Q: What does LDA give for a sheet of HfTe2 (P-3m1) (4 layers)?
A: The density of states within about 0.2 eV of the Fermi level is 0.297 states/eV per atom.

Q: What does LDA give for the (001) surface of MgTa2O6 (P42/mnm) (4.6 Å film)?
A: The ionization energy is 7.7 eV.

Task: estimate the LDA result for a neutral Mg vacancy defect (site 1 of 2) in Mg₃ZnO₄ (R3̄m, #166) (32-atom cell) (remark: doubtful: the moment doesn't fit the electron count, so bands are partly filled on this k-mesh).
Answer: net spin moment of the cell 1.698 μB and largest spin moment on one atom 0.162 μB

Task: estimate the MACE-MPA-0 (machine-learned potential) result for Na₂Zn₂SiSe (P4mm, #99).
Answer: volume 21 Å³/atom

Task: estimate the PBEsol result for the (112̄0) Pb₂TeS surface (R3̄m, #166) (8.7 Å film).
Answer: calculated smallest direct gap 1.137 eV

Task: estimate the PBEsol result for RuIn₃ (P4₂/mnm, #136).
Answer: volume 22 Å³/atom

Q: What does PET-OMat-S (machine-learned potential) give for LaSc (Pmma)?
A: The highest zone-centre vibration of the computed cell is 163.6 cm⁻¹.

As measured, AgGaSe2 (I-42d) has a band gap of 1.8 eV (chalcopyrite, 298 K, direct).
Q: What does r2SCAN0 give for chalcopyrite AgGaSe₂?
A: The calculated band gap is 2.3 eV.

Q: What does PBEsol give for BaSr₂TiMoO₈ (R3m, #160)?
A: The density is 4.833 g/cm³, the mean distance to the nearest neighbour is 1.942 Å, the lattice constant a is 5.821 Å, the lattice constant c is 20.53 Å, the mean distance from Ba to its 4 nearest neighbours is 2.640 Å and the mean distance from Sr to its 4 nearest neighbours is 2.541 Å.

Task: estimate the SevenNet-l3i5+D3(BJ) (machine-learned potential) result for a neutral H interstitial in cubic Y2O3 (Ia-3) (40-atom cell, Y-rich).
Answer: formation energy 1.1 eV

Q: What does PBE give for the (100) Ti₂Si₃Ge surface (C2, #5) (4.2 Å film)?
A: The density of states within about 0.2 eV of the Fermi level is 0.645 states/eV per atom.

Task: estimate the PBE result for Sr₂TiSnO₆ (Fm3̄m, #225).
Answer: highest zone-centre vibration of the computed cell 787.8 cm⁻¹

Measurements on GaSe (monolayer, P-6m2) find a band gap of 3.5 eV (monolayer, film, scanning tunnelling spectroscopy).
Q: What does HSE06@PBE give for a sheet of epsilon-GaSe (1 layer)?
A: The calculated band gap is 2.8 eV.

Q: What does r2SCAN give for the (110) surface of ScTaFeCo (P4mm) (8.7 Å film) (remark: doubtful: it includes the strain energy of another functional's geometry)?
A: The surface energy is 2.2 J/m2.

Q: What does PBEsol give for HfTiGa₂As₂ (C2, #5)?
A: The density of states within about 0.4 eV of the Fermi level is 0.336 states/eV per atom.

Q: What does PBEsol give for Li substituting for Zn (site 2 of 3) in 6H-ZnS (P63mc) (1 in 18)?
A: The substitution energy is 0.5 eV.

Task: estimate the LDA result for a sheet of Bi2Sb4Se6Te3 (C2/m) (1 layer).
Answer: calculated smallest direct gap 0.970 eV

Task: estimate the PBE+D3 result for a sheet of In₂SeS (P3m1, #156) (3 layers) (remark: doubtful).
Answer: ionization energy 5.9 eV

Q: What does PBE give for a neutral V vacancy in V2MnFe (P4/mmm) (32-atom cell)?
A: The mean outward shift of the defect site's first shell of neighbours is 0.007 Å and the largest shift of a host atom is 0.085 Å.

Task: estimate the PBE result for B substituting for C (site 1 of 2) in 4H-SiC (P63mc) (1 in 16) (remark: doubtful).
Answer: substitution energy 2.1 eV

Q: What does LDA give for Cd₂ZnTe₃ (Pm, #6) (remark: doubtful: it includes the strain energy of another functional's geometry)?
A: The formation energy is -0.3 eV/atom.

Task: estimate the AM05 result for F-site S (next to 3 Sn and 1 Sr) in SrSnF₄ (R3̄m, #166) (1 in 16).
Answer: net spin moment of the cell 1 μB and largest spin moment on one atom 0.219 μB

Measurements on ScN (Fm-3m) find a bulk modulus of 221 GPa (powder, synchrotron XRD in a diamond anvil cell to 53.9 GPa).
Task: estimate the PBEsol result for rock-salt ScN (Fm-3m).
Answer: bulk modulus 214 GPa

Q: What does PBEsol give for the (010) CrFeB₂ surface (Pmc2₁, #26) (8.1 Å film)?
A: The net magnetic moment is 0.6 μB/atom.

Q: What does PBEsol give for the (100) surface of TaVN2 (Imm2) (4.3 Å film)?
A: The work function is 4.0 eV.

Task: estimate the r2SCAN+rVV10 result for a sheet of TaMoSe₄ (Pmmn, #59) (2 layers).
Answer: work function 5.6 eV

Task: estimate the MACE-MPA-0 (machine-learned potential) result for a neutral Ge vacancy in GeSi3C3Sn (P3m1) (32-atom cell, from the pure elements).
Answer: formation energy -0.8 eV

Q: What does PBE give for the (101̄0) NiMoP₂ surface (P6₃/mmc, #194) (8.7 Å film)?
A: The surface energy is 1.6 J/m2.

Task: estimate the PBE result for a neutral P vacancy defect (site 4 of 4) in In₅P₄As (Cm, #8) (30-atom cell).
Answer: mean outward shift of the defect site's first shell of neighbours -0.234 Å and largest shift of a host atom 0.355 Å

Task: estimate the r2SCAN result for TiMoGe2Si2 (C2).
Answer: volume 15 Å³/atom

Task: estimate the PET-OMAD-S (machine-learned potential) result for ZrBe₅ (R32, #155).
Answer: highest zone-centre vibration of the computed cell 561.0 cm⁻¹

Q: What does r2SCAN give for a sheet of MgFeClI₃?
A: The lattice constant a is 3.968 Å, the lattice constant b is 6.966 Å, the mean distance to the nearest neighbour is 2.698 Å, the height between the outermost atoms is 3.379 Å and the mean distance from I to its 3 nearest neighbours is 2.866 Å.